TaAgO3 (space group R-3c, No. 167)
functional: r²SCAN
volume per atom: 12.1 Å3/atom
measured: TaAgO3 (R3c): volume 12.10 Å³/atom (diffraction)

Zn2TlKF6 (space group Fm-3m, No. 225)
functional: r²SCAN
volume per atom: 13.6 Å3/atom

CsCl-type LuPd (space group Pm-3m)
functional: r²SCAN
volume per atom: 19.9 Å3/atom
measured: volume 19.91 Å³/atom (diffraction)

AuPt (space group R-3m, No. 166)
functional: r2SCAN+rVV10
volume per atom: 16.1 Å3/atom